Simulation summary

MgRh2In [Fm-3m]; TM; volume: 15.5 Å³ per atom
K₃H₃Br₂ClI₃ [P1, No. 1]; r²SCAN; volume: 38.2 Å³ per atom
B2 PdAl, (001) plane strained biaxially by +1.2%; PET-MAD-S 1.6 (machine-learned potential); volume: 14.3 Å³ per atom
NaYO₂ [P6₃/mmc, No. 194], +1% axial strain in the [11-20] direction; HSE; volume: 14.1 Å³ per atom; vs measured: unstrained NaYO2 (C2/c): volume = 13.62 Å³/atom (diffraction)